WO3N2H4 (space group P3221) was studied in r2SCAN+U and r2SCAN+U+rVV10 (remark: has imaginary modes), where its ion-clamped dielectric constant equals 3.58, its refractive index n equals 1.89, its birefringence Δn equals 0.139, its normal-incidence reflectivity from ε∞ equals 0.095, its optical polarizability equals 9.69 Å³ per formula unit and its wavenumber of the highest-lying longitudinal polar phonon equals 3397 1/cm. Within r²SCAN, C40 chromium disilicide (space group No. 180) is found to have an ion-clamped dielectric constant of 26.8, a vibrational part of the static dielectric constant of 27.1, a refractive index n of 5.18, a birefringence Δn of 0.446, a normal-incidence reflectivity from ε∞ of 0.457 and an optical polarizability of 7.43 Å³ per formula unit. When CrSi2 (P6222) is measured, the electronic permittivity is 30. When CrSi2 (P6222) is measured, the refractive index is 5.462 (at 1549.8 nm, polycrystalline film). Within PBEsol+U, perovskite YTiO₃ (space group No. 62) is found to have an ion-clamped dielectric constant of 5.11, a vibrational part of the static dielectric constant of 14.6, a refractive index n of 2.26, a birefringence Δn of 0.058, a normal-incidence reflectivity from ε∞ of 0.150 and an optical polarizability of 7.98 Å³ per formula unit. In experiments on it, the electronic permittivity is 3.8 (along b, 25 K, far-infrared ellipsometry). monoclinic rubidium tantalate (space group No. 12) was studied in r²SCAN, where its ion-clamped dielectric constant equals 3.47, its vibrational part of the static dielectric constant equals 12.5, its refractive index n equals 1.86, its birefringence Δn equals 0.153, its normal-incidence reflectivity from ε∞ equals 0.091 and its optical polarizability equals 8.98 Å³ per formula unit. CaCr2F10 (space group C2) was studied in r2SCAN+U and HSE06 (remark: has imaginary modes), where its ion-clamped dielectric constant equals 2.23, its refractive index n equals 1.49, its birefringence Δn equals 0.039, its normal-incidence reflectivity from ε∞ equals 0.039, its optical polarizability equals 13.3 Å³ per formula unit and its wavenumber of the highest-lying longitudinal polar phonon equals 796 1/cm. Within HSE, potassium zinc phosphate (KZnPO₄) (space group No. 33) is found to have an ion-clamped dielectric constant of 2.42, a refractive index n of 1.55, a birefringence Δn of 0.034, a normal-incidence reflectivity from ε∞ of 0.047 and an optical polarizability of 7.77 Å³ per formula unit. Within HSE, Na2SnTeO6 (space group P-31c) is found to have an ion-clamped dielectric constant of 2.98, a refractive index n of 1.73, a birefringence Δn of 0.193, a normal-incidence reflectivity from ε∞ of 0.071 and an optical polarizability of 12.5 Å³ per formula unit. BaGa₂SiSe₆ (space group No. 1) was studied in HSE, where its ion-clamped dielectric constant equals 6.06, its refractive index n equals 2.46, its birefringence Δn equals 0.086, its normal-incidence reflectivity from ε∞ equals 0.178 and its optical polarizability equals 39.2 Å³ per formula unit. chalcopyrite copper aluminum diselenide was studied in r²SCAN, where its ion-clamped dielectric constant equals 6.96, its vibrational part of the static dielectric constant equals 1.90, its refractive index n equals 2.64, its birefringence Δn equals 0.013, its normal-incidence reflectivity from ε∞ equals 0.203 and its optical polarizability equals 13.7 Å³ per formula unit. Experimentally, it has an electronic permittivity of 6.3 (chalcopyrite, from refractive index squared) and a refractive index of 2.6 (chalcopyrite). Dy₂OS₂ (space group No. 62) was studied in r²SCAN, where its ion-clamped dielectric constant equals 5.60, its vibrational part of the static dielectric constant equals 10.9, its refractive index n equals 2.37, its birefringence Δn equals 0.153, its normal-incidence reflectivity from ε∞ equals 0.165 and its optical polarizability equals 14.3 Å³ per formula unit. Within HSE, TlTbTe2 (space group R-3m) is found to have an ion-clamped dielectric constant of 8.74, a refractive index n of 2.96, a birefringence Δn of 0.089, a normal-incidence reflectivity from ε∞ of 0.244 and an optical polarizability of 23.5 Å³ per formula unit. SrMg₂(PO₄)₂ (space group No. 147) was studied in HSE, where its ion-clamped dielectric constant equals 2.30, its refractive index n equals 1.52, its birefringence Δn equals 0.002, its normal-incidence reflectivity from ε∞ equals 0.042 and its optical polarizability equals 13.4 Å³ per formula unit. Within r2SCAN and r2SCAN+rVV10, YAlSe3 (space group Pm) is found to have an ion-clamped dielectric constant of 5.50, a vibrational part of the static dielectric constant of 5.90, a refractive index n of 2.35, a birefringence Δn of 0.259, a normal-incidence reflectivity from ε∞ of 0.162 and an optical polarizability of 19.9 Å³ per formula unit. ErSF (space group No. 129) was studied in r²SCAN, where its ion-clamped dielectric constant equals 5.35, its vibrational part of the static dielectric constant equals 10.1, its refractive index n equals 2.31, its birefringence Δn equals 0.291, its normal-incidence reflectivity from ε∞ equals 0.157 and its optical polarizability equals 6.61 Å³ per formula unit. Zn2P2S6 (space group R-3) was studied in r2SCAN and r2SCAN+rVV10, where its ion-clamped dielectric constant equals 6.08, its vibrational part of the static dielectric constant equals 7.54, its refractive index n equals 2.47, its birefringence Δn equals 0.561, its normal-incidence reflectivity from ε∞ equals 0.179 and its optical polarizability equals 29.6 Å³ per formula unit. Na₂ZrGe₂O₇ (space group No. 2) was studied in r²SCAN, where its ion-clamped dielectric constant equals 3.15, its vibrational part of the static dielectric constant equals 8.58, its refractive index n equals 1.78, its birefringence Δn equals 0.073, its normal-incidence reflectivity from ε∞ equals 0.078 and its optical polarizability equals 16.1 Å³ per formula unit.